First-principles data

Compound	Symmetry	Case	Functional	Mean atomic volume [Å³ per atom]	measured
orthorhombic La2Cu2Zn4SiGe	Pmm2, orthorhombic	1 + 1 superlattice	SOGGA	17.7	-
L12 CrPt3	-	-	DFT-LDA	14.0	volume = 14.52 Å³/atom (diffraction)
NaCl-type gallium telluride	-	-	GGA-PBEsol	24.4	GaTe (C2/m): volume = 29.94 Å³/atom (diffraction)
Nb3Te	Pm-3n	-	AM05	18.0	-
Cs2Pb2AsP	R3m	2 + 2 superlattice	GGA-PBEsol	35.6	-
stannite copper cadmium germanium sulfide	-	-	r²SCAN	19.8	Cu2CdGeS4 (Pmn21): volume = 19.85 Å³/atom (diffraction)
orthorhombic magnesium metastannate	Cmcm, orthorhombic	-	r²SCAN	10.8	-
ramsdellite titanium dioxide	Pnma, orthorhombic	-	HSE	11.4	volume = 11.43 Å³/atom (diffraction)
LuScSe2	P-3m1	4 + 4 superlattice	PET-MAD-S 1.6 (machine-learned potential)	21.3	-
rhombohedral Hf2CTe	R3m, rhombohedral	-	HSE	17.4	-
trigonal TiCo2AsP	P-3m1, trigonal	2 + 2 superlattice	GGA-PBEsol	13.4	-
orthorhombic VWBC	Pmn21, orthorhombic	1 + 1 superlattice	PET-OMat-S (machine-learned potential)	10.4	-
GaBiAl2O6	R3	1 + 1 superlattice	GGA-PBEsol	10.2	-
orthorhombic CdTiAlGa	Pmmm, orthorhombic	3 + 3 superlattice	GGA-PBEsol	16.4	-
CoNiAlSi2	P2/m	1 + 1 superlattice	r²SCAN	12.3	-
BaSr2TeSeS	P1	2 + 2 superlattice	r²SCAN	34.0	-
tetragonal InGaP2	P-421m, tetragonal	2 + 2 superlattice	r²SCAN	24.1	-
B2 HfRu	Pm-3m, cubic	-	GGA-PBEsol	16.6	volume = 16.90 Å³/atom (diffraction)
orthorhombic Ag2CuNi	Cmmm, orthorhombic	1 + 1 superlattice	EAM (force field)	14.7	-
MnNi5	Amm2	-	MACE-MPA-0 (machine-learned potential)	11.2	-
trigonal TlSnBi	P3m1, trigonal	-	GGA-PBEsol	28.8	-
Sc4Hf2TlIn	P4/mmm	3 + 3 superlattice	GGA-PBEsol	22.1	-
trigonal BaSrAu2As2	P-3m1, trigonal	1 + 1 superlattice	GGA-PBEsol	25.5	-
cubic NiAl2	Fm-3m, cubic	-	EAM (force field)	17.0	-